Task: estimate the r2SCAN meta-GGA result for pyrite-type PdS2 (Pa-3) (remark: doubtful: it includes the strain energy of another functional's geometry).
Answer: E$_{form}$ -0.29 eV per atom
Experimentally, PdS2 (Pbca) has a formation enthalpy of -81.2 kJ/mol (298 K).

Task: estimate the r2SCAN meta-GGA result for Pb3CdSeSTe2 (P1).
Answer: E$_{form}$ -0.56 eV per atom

Q: What does PET-OMat-S (machine-learned potential) give for PdNiSeTe (P3m1)?
A: The E$_{form}$ is -0.26 eV per atom.

Task: estimate the r2SCAN meta-GGA result for Al3InAsSb3 (R3m).
Answer: E$_{form}$ -0.31 eV per atom

Task: estimate the MACE-MPA-0 (machine-learned potential) result for Ge3 O12 Sn1 Zn4 (Cm).
Answer: E$_{form}$ -1.65 eV per atom

Q: What does DFT (PBE) give for Sc2InN3 (I4/mmm)?
A: The E$_{form}$ is -1.12 eV per atom.

Task: estimate the PBE+D3(BJ) result for Hf1 S1 Se1 (P3m1).
Answer: E$_{form}$ -1.52 eV per atom

Q: What does optB88-vdW give for V2 W3 (C2/m) (remark: doubtful: it includes the strain energy of another functional's geometry)?
A: The E$_{form}$ is -0.07 eV per atom.

Q: What does DFT (PBEsol) give for Ge1 Ir1 Ni1 (P4/nmm)?
A: The E$_{form}$ is -0.18 eV per atom.

Q: What does DFT (PBEsol) give for quartz (silicon(IV) oxide) (P3$_1$21) (remark: doubtful: it includes the strain energy of another functional's geometry)?
A: The E$_{form}$ is -2.77 eV per atom.
As measured, it has a formation enthalpy of -910.6 kJ/mol (298.15 K, CODATA key value).

Task: estimate the RPBE result for BN (boron nitride) (F$\bar{4}$3m) (remark: doubtful: it includes the strain energy of another functional's geometry).
Answer: E$_{form}$ -1.28 eV per atom
Experimentally, it has a formation enthalpy of -266.1 kJ/mol (cubic (c-BN), 298 K).

Task: estimate the r2SCAN+D3(BJ) result for rock-salt caesium chloride.
Answer: E$_{form}$ -2.30 eV per atom
When CsCl (Pm-3m) is measured, the formation enthalpy is -442 kJ/mol (298 K).

Task: estimate the PET-OMat-S (machine-learned potential) result for Sn4Se7S (R3m).
Answer: E$_{form}$ -0.35 eV per atom

Q: What does PET-OMat-S (machine-learned potential) give for Al1 Cu1 (P4/mmm)?
A: The E$_{form}$ is -0.17 eV per atom.
Experimentally, Al1 Cu1 (C2/m) has a formation enthalpy of -9.8 kcal/mol (298 K).

Q: What does DFT (PBEsol) give for Au1 Cu2 In2 Ni1 (P3m1)?
A: The E$_{form}$ is -0.06 eV per atom.

Task: estimate the MACE-MPA-0 (machine-learned potential) result for Ba1 O6 Sr1 Zr2 (Fm$\bar{3}$m).
Answer: E$_{form}$ -3.36 eV per atom

Q: What does DFT (PBE) give for Ge2 Hf1 O8 Si1 (Pmmm) (remark: doubtful: it includes the strain energy of another functional's geometry)?
A: The E$_{form}$ is -2.13 eV per atom.

Q: What does PET-OMat-S+D3(BJ) (machine-learned potential) give for Ag4 Al3 Ga1 Se4 Te4 (C2)?
A: The E$_{form}$ is -0.37 eV per atom.

Task: estimate the RPBE result for a free-standing 2D crystal of S4 Se2 W3 (Cm) (1 layer) (remark: doubtful: it includes the strain energy of another functional's geometry).
Answer: E$_{form}$ -0.63 eV per atom

Q: What does MACE-MPA-0 (machine-learned potential) give for Cr2 Mo1 Si1 (Ama2)?
A: The E$_{form}$ is -0.25 eV per atom.

Q: What does PET-MAD-S 1.6 (machine-learned potential) give for MoWN2 (P-6m2)?
A: The E$_{form}$ is -0.33 eV per atom.

Task: estimate the DFT-LDA result for a free-standing 2D crystal of TlGaS$_2$ (thallium thiogallate) (P3m1) (1 layer) (remark: doubtful: it includes the strain energy of another functional's geometry).
Answer: E$_{form}$ -0.39 eV per atom

Q: What does MACE-MPA-0 (machine-learned potential) give for C2 Ge3 Si5 (Cm)?
A: The E$_{form}$ is 0.22 eV per atom.

Q: What does PET-MAD-S 1.6 (machine-learned potential) give for cubic ruthenium diselenide?
A: The E$_{form}$ is -0.53 eV per atom.
As measured, it has a formation enthalpy of -162.1 kJ/mol (298.15 K, static decomposition pressures).